At the HSEsol level, VAu2 in Cmcm (remark: in its own antiferromagnetic order) shows a net magnetization of 0.00 Bohr magnetons per atom.
According to DFT-LDA, Co2Al5 in P63/mmc has a net magnetization of 0.00 Bohr magnetons per atom.
At the PBE+U level, MoOCl2 in C2/m (remark: in its own antiferromagnetic order) shows a net magnetization of 0.00 Bohr magnetons per atom.
At the DFT-LDA level, NaMnF3 in Pnma (remark: in its own antiferromagnetic order) shows a net magnetization of 0.00 Bohr magnetons per atom.
According to HSE06 hybrid DFT, FeB-type MnB in Pnma has a net magnetization of 1.57 Bohr magnetons per atom. When MnB (Pnma) is measured, the saturation moment per atom is 0.915 μB (orthorhombic FeB-type, ceramic, 5 K, SQUID magnetic hysteresis).
According to vdW-DF3-opt2, cubic Laves phase SmRh2 (remark: 4f moments left out) has a net magnetization of 0.00 Bohr magnetons per atom. Experimentally, it has a saturation moment per atom of 0.177 μB (cubic Laves).
According to HSEsol, CoTiO3 in R-3 (remark: in its own antiferromagnetic order) has a net magnetization of 0.00 Bohr magnetons per atom.
At the r2SCAN0 level, Mo5Ge3 in P63/mcm (remark: in its own antiferromagnetic order) shows a net magnetization of 0.00 Bohr magnetons per atom.
According to BLYP, MoI2 in Cmce (remark: it relaxed far from the starting structure) has a net magnetization of 0.00 Bohr magnetons per atom.
According to r2SCAN+rVV10, orthoferrite SmFeO3 in Pnma (remark: in its own antiferromagnetic order; 4f moments left out) has a net magnetization of 0.00 Bohr magnetons per atom. When it is measured, the saturation moment per atom is 0.0082 μB (orthoferrite, in a saturating field, weak ferromagnetic moment of canted antiferromagnet).
At the r2SCAN+rVV10 level, MnP-type IrSi in Pnma shows a net magnetization of 0.00 Bohr magnetons per atom.
At the r2SCAN0 level, C14 YOs2 in P63/mmc shows a net magnetization of 0.12 Bohr magnetons per atom.
At the r2SCAN+D4 level, Gd2O3 in Ia-3 shows a net magnetization of 0.00 Bohr magnetons per atom.
At the B3LYP level, B2 HfRu shows a net magnetization of 0.00 Bohr magnetons per atom.
According to r2SCAN+D4, Heusler-type Mn3Si has a net magnetization of 0.25 Bohr magnetons per atom.
At the vdW-DF2 level, siderite (FeCO3) in R-3c (remark: in its own antiferromagnetic order) shows a net magnetization of 0.00 Bohr magnetons per atom.
At the DFT-LDA level, Rh2FeSn in I4/mmm shows a net magnetization of 0.90 Bohr magnetons per atom. In the lab, Rh2FeSn (I4/mmm) shows a saturation moment per atom of 0.925 μB.
According to r2SCAN0, EuBiW2O9 in Pnma has a net magnetization of 0.46 Bohr magnetons per atom.
At the DFT (PBE) level, NiPS3 in C2/m (remark: in its own antiferromagnetic order) shows a net magnetization of 0.00 Bohr magnetons per atom.
At the DFT-LDA level, Y5Sn3 in P63/mcm shows a net magnetization of 0.00 Bohr magnetons per atom.
According to vdW-DF-cx, orthorhombic YFeO3 (remark: in its own antiferromagnetic order) has a net magnetization of 0.00 Bohr magnetons per atom.
According to SCAN, CeRhIn5 in P4/mmm (remark: in its own antiferromagnetic order) has a net magnetization of 0.00 Bohr magnetons per atom.
According to revPBE+D3, L10 TiRh has a net magnetization of 0.00 Bohr magnetons per atom.
At the OFR2 level, joegoldsteinite (MnCr2S4) shows a net magnetization of 0.14 Bohr magnetons per atom. Experiment gives it a saturation moment per atom of 0.1757 μB (single crystal, 1.8 K, SQUID magnetometry).